DFT results

Q: What does HSE06 hybrid DFT give for LTO La2NiO4?
A: The volume is 13.6 Å³/atom.
Experimentally, it has a volume of 13.39 Å³/atom (diffraction).

Task: estimate the HSE06 hybrid DFT result for CaO12Sr3Ti4 (P4/mmm, #123).
Answer: volume 11.7 Å³/atom

Task: estimate the r2SCAN meta-GGA result for Eu4H9 (I4/mmm).
Answer: volume 13.1 Å³/atom

Q: What does r2SCAN+rVV10 give for Rb2USi4O12 (P-1)?
A: The volume is 15.2 Å³/atom.
As measured, it has a volume of 15.75 Å³/atom (293 K, diffraction).